How well do first-principles methods describe B2 HfRu (Pm-3m)?

Lattice constant a
- measured: 3.225 Å (diffraction)
- measured: 3.233 Å (diffraction)
- calculated, HSE06: 3.218 Å
- calculated, rev-vdW-DF2: 3.224 Å
- calculated, r2SCAN+D3: 3.218 Å
- calculated, r2SCAN: 3.225 Å
- calculated, r2SCANh: 3.228 Å
- calculated, revPBE: 3.263 Å
- calculated, PBE: 3.242 Å
- calculated, PBEsol: 3.206 Å
- calculated, PBE0: 3.231 Å
- calculated, r2SCAN+D4: 3.226 Å
- calculated, optB88-vdW: 3.237 Å
- calculated, LDA: 3.18 Å
- calculated, HSEsol: 3.205 Å
- calculated, AM05: 3.203 Å

Formation energy
- measured: -183.6 kJ/mol, or -0.9514 eV/atom (formation enthalpy, calorimetry)
- calculated, PBE0: -1.055 eV/atom
- calculated, r2SCAN: -0.864 eV/atom
- calculated, BEEF-vdW: -0.807 eV/atom
- calculated, PBEsol: -0.772 eV/atom
- calculated, RPBE: -0.765 eV/atom
- calculated, rVV10: -0.786 eV/atom
- calculated, optB88-vdW: -0.856 eV/atom
- calculated, LDA: -0.781 eV/atom
- calculated, RPA, on the r2SCAN structure: -0.84 eV/atom
- calculated, HSEsol: -1.008 eV/atom
- calculated, PBE+SOC: -0.787 eV/atom
- calculated, SevenNet-0 (machine-learned potential): -0.786 eV/atom
- calculated, PBE: -0.779 eV/atom
- calculated, HSE06: -1.037 eV/atom

Volume
- measured: 16.77 Å³/atom (diffraction)
- calculated, LDA: 16.09 Å³/atom
- calculated, HSE06: 16.67 Å³/atom
- calculated, PBE+SOC: 17.01 Å³/atom
- calculated, revPBE+D3: 16.52 Å³/atom
- calculated, PBE0: 16.87 Å³/atom
- calculated, B3LYP: 17.38 Å³/atom
- calculated, RPBE: 17.45 Å³/atom
- calculated, PBEsol+SOC: 16.42 Å³/atom
- calculated, WC: 16.6 Å³/atom
- calculated, revPBE: 17.38 Å³/atom
- calculated, PBEsol: 16.44 Å³/atom
- calculated, PBE: 17.09 Å³/atom
- calculated, BEEF-vdW: 17.18 Å³/atom
- calculated, r2SCANh: 16.81 Å³/atom